- TiVS4 (P-3m1), neutral Ti vacancy, under -2.4% of biaxial strain in the (0001) plane, 24-atom cell: r2SCAN+rVV10 mean density of states in a window of roughly ±0.4 eV centred on E_F 0.596 states/eV per atom
- tetragonal Ba-122 (I4/mmm, No. 139): vdW-DF-cx mean density of states in a window of roughly ±0.4 eV centred on E_F 0.822 states/eV per atom
- Sn2SSeTe2 (P3m1), Cl substituting for Te (site 1 of 2), 1 in 8: optB88-vdW mean density of states in a window of roughly ±0.4 eV centred on E_F 0.347 states/eV per atom
- C2 N4 Nb3 Ta3 (Pm, No. 6), O on the N site (ON) (site 4 of 4), dopant: O, 25%: PW91 mean density of states in a window of roughly ±0.4 eV centred on E_F 0.140 states/eV per atom
- nickel (Fm-3m, No. 225), neutral lattice vacancy (VNi), 27 atoms/cell: PBE mean density of states in a window of roughly ±0.4 eV centred on E_F 1.550 states/eV per atom, near-E_F spin polarization -68.74 %, total spin magnetic moment of the cell 16.96 μ_B, max. atomic spin moment m_s 0.692 μ_B
- Te4 Ti5 (I4/m, No. 87), neutral Ti vacancy (VTi) (12-fold site), 27 atoms/cell: PBE mean density of states in a window of roughly ±0.4 eV centred on E_F 0.900 states/eV per atom
- Cd1 La2 Pd2 (P4/mbm, No. 127): optB86b-vdW mean density of states in a window of roughly ±0.4 eV centred on E_F 0.647 states/eV per atom
- Ni3Sn-type ZrNi3, Hf on the Zr site (HfZr), dopant: Hf, 25%: PBEsol mean density of states in a window of roughly ±0.4 eV centred on E_F 0.344 states/eV per atom
- PaSO (F-43m): r2SCAN mean density of states in a window of roughly ±0.4 eV centred on E_F 1.321 states/eV per atom, max. Γ phonon freq. (computed cell) 372.9 cm⁻¹
- L12 tantalum trialuminide, Au on the Al site (AuAl), substituted fraction x = 1/24: LAK mean density of states in a window of roughly ±0.4 eV centred on E_F 0.489 states/eV per atom
- Ta1 Te4 W1 (P-6m2, No. 187), (0001) biaxial strain, ε_∥ = -3%: revPBE (remark: doubtful) mean density of states in a window of roughly ±0.4 eV centred on E_F 0.495 states/eV per atom
- Mo1 Nb1 Se4 (Cm, No. 8), neutral Se antisite on the Mo site (SeMo), 36 atoms/cell: PBE+D3(BJ) (remark: doubtful) mean density of states in a window of roughly ±0.4 eV centred on E_F 0.413 states/eV per atom
- Sn2Si5C (P-42m): PBE mean density of states in a window of roughly ±0.4 eV centred on E_F 0.311 states/eV per atom, max. Γ phonon freq. (computed cell) 535.8 cm⁻¹
- Cu1 In1 Pt2 (P4/mmm, No. 123), Sn on the In site (SnIn), dopant: Sn, 12.5%: WC mean density of states in a window of roughly ±0.4 eV centred on E_F 0.279 states/eV per atom
- Ga1 In1 N1 Sb1 (R3m, No. 160), Si on the Ga site (SiGa), substituted fraction x = 1/7: PBE mean density of states in a window of roughly ±0.4 eV centred on E_F 0.232 states/eV per atom
- rutile tungsten dioxide (P42/mnm, No. 136), N on the O site (NO), dopant: N, 12.5%: PBEsol mean density of states in a window of roughly ±0.4 eV centred on E_F 0.338 states/eV per atom
- Ni2SbTe2 (P63/mmc), Mn substituting for Ni, 25% Mn: MS2 mean density of states in a window of roughly ±0.4 eV centred on E_F 0.500 states/eV per atom, near-E_F spin polarization -2.34 %, total spin magnetic moment of the cell 3.477 μ_B, max. atomic spin moment m_s 3.261 μ_B
- MoTe2, neutral Mo-on-Te antisite (site 1 of 2) in a sheet, 36-atom cell: PBE mean density of states in a window of roughly ±0.4 eV centred on E_F 0.334 states/eV per atom
- TiNb2CN2 (I4mm), O substituting for N (next to 5 Nb and 1 Ti), 10% O: PBE mean density of states in a window of roughly ±0.4 eV centred on E_F 0.424 states/eV per atom
- Pb2TiNbO6 (P4/mmm): PBEsol mean density of states in a window of roughly ±0.4 eV centred on E_F 0.249 states/eV per atom
- Co (Fm-3m): PBEsol mean density of states in a window of roughly ±0.4 eV centred on E_F 1.148 states/eV per atom, near-E_F spin polarization -60.95 %, max. atomic spin moment m_s 1.612 μ_B [observed: Co (cubic close-packed (fcc), nanocrystalline, Fm-3m): ordered moment = 1.8 μB (film, 21.6 nm, for Co, 300 K, SQUID magnetometry)]
- C40 NbSi2 (P6222), Ta substituting for Nb, 11.1% Ta: PBE mean density of states in a window of roughly ±0.4 eV centred on E_F 0.318 states/eV per atom
- Ag (Fm-3m): optB88-vdW mean density of states in a window of roughly ±0.4 eV centred on E_F 0.268 states/eV per atom, direction-averaged Drude plasma frequency 9.421 eV, direction-averaged ρλ 8.316 10⁻¹⁶ Ω m² [observed: plasma energy = 9.2 eV (Drude plasma energy)]
- Au1 Pd1 (R-3m, No. 166), Ag on the Au site (AgAu), +0.8% biaxial strain in the (0001) plane (cubic {111}), 25% Ag substitution: r2SCAN (remark: doubtful) mean density of states in a window of roughly ±0.4 eV centred on E_F 0.520 states/eV per atom